First-principles data

- ScZrC (scandium zirconium carbide) (R-3m): DFT-r2SCAN net magnetization 0.00 μB per atom
- Sc4TaN5 (scandium tantalum nitride) (Immm): DFT-r2SCAN bulk modulus K 242 GPa
- BaCuGe (barium copper germanide) (P6_3/mmc), (10-11)-oriented surface: DFT-PBEsol E_vac − E_F 2.98 eV
- Ca2Fe10O17 (calcium iron oxide) (P321): r2SCAN+U modulus of rigidity (G) 61 GPa, Young's modulus E 161 GPa
- ordered CaTe0.5Se0.5 (P-6m2): r2SCAN+rVV10 ρ 4.09 g/cm^3, cohesive energy of the solid 4.45 eV per atom
- YPaO4 (yttrium protactinium oxide) (R-3m): HSEsol computed smallest direct band-gap energy E_g,dir 3.99 eV, ρ 8.28 g/cm^3, decomposition energy ΔE_d (compound minus competing phases) 94 meV per atom
- FeB-type LaSi: r2SCAN+rVV10 enthalpy of formation -0.82 eV per atom; vs lab value: formation enthalpy = -130 kJ/mol, or -0.65 eV/atom (298 K)
- chalcopyrite GaAs0.5P0.5: DFT-r2SCAN ρ 4.75 g/cm^3, decomposition energy ΔE_d (compound minus competing phases) 3 meV per atom, cohesive energy of the solid 3.47 eV per atom
- TlLaSe2 (thallium lanthanum selenide) (P6_3/mmc): DFT-HSE06 computed smallest direct band-gap energy E_g,dir 2.91 eV, bandgap calculated with spin–orbit coupling (SOC) 2.20 eV
- Sc6IrO12 (scandium iridium oxide) (R-3): r2SCAN (on a learned potential's structures, which DFT didn't relax again where its forces were small, with any size correction from that potential's own relaxations) (remark: here with no correction for the supercell's size) migration energy for vacancy-mediated O diffusion along the most favorable pathway 1.07 eV
- As8SbSi2Te6Y (P3): r2SCAN+rVV10 volume 31.0 Å³ per atom
- Zn22Be3S24 (zinc beryllium sulfide) (P1): DFT-HSE06 computed band gap E_g 2.90 eV
- CoNiSi4 (cobalt nickel silicide) (P4/mmm): DFT-r2SCAN volume 12.6 Å³ per atom
- MnCoNiGe (P21/m): DFT-r2SCAN computed band gap E_g 0.00 eV
- Bi2S3 (bismuth sulfide) (R-3m): vdW-DF-cx volume 25.7 Å³ per atom; vs lab value: Bi2S3 (Pnma): volume = 24.91 Å³/atom (diffraction)
- LaNiGa (Pnma): DFT-r2SCAN volume 19.6 Å³ per atom; vs lab value: LaNiGa (P21/c): volume = 20.64 Å³/atom (diffraction)
- BiGe2Pd6 (P-62c): r2SCAN+rVV10 computed band gap E_g 0.00 eV
- SrYAl3O7 (Cmm2): DFT-HSE06 computed smallest direct band-gap energy E_g,dir 6.20 eV, ρ 3.96 g/cm^3, decomposition energy ΔE_d (compound minus competing phases) 18 meV per atom
- KHf2SbS6 (P-31m): DFT-r2SCAN enthalpy of formation -1.44 eV per atom
- NaY2S3 (sodium yttrium sulfide) (P-3m1), (01-12)-oriented surface: DFT-PBEsol E_vac − E_F 2.97 eV
- In8Ga24BiP31 (indium gallium bismuth phosphide) (R3m): r2SCANh computed band gap E_g 1.85 eV
- AcVO4 (actinium vanadium oxide) (P2_1/c), silicon dopant on a vanadium site: derived from HSE06, and from the study of a defect (r2SCAN, against HSE06's band edges, with one trapped carrier's self-interaction removed) energy separation between the dopant's acceptor level and the closer band edge 1.69 eV
- Zr2Ti5Al13 intermetallic (P4/mmm): DFT-r2SCAN (remark: the magnetic order is undecided) maximum on-site magnetic moment 0.48 μ_B, saturation magnetization 0.04 T, abs(P(E_F)) 4 %, E(lowest non-FM order) − E(FM) 0.0 meV per magnetic atom
- Mg4Zn2Ni3O9 (magnesium zinc nickel oxide) (Fm-3m), ion: O, by: vacancy, directions: 1: HSE06 (on a learned potential's structures, which DFT didn't relax again where its forces were small, with any size correction from that potential's own relaxations, and in HSE06's lattice) (remark: here with no correction for the supercell's size) E_m(V_O) along the lowest-barrier path (HSE06) 2.63 eV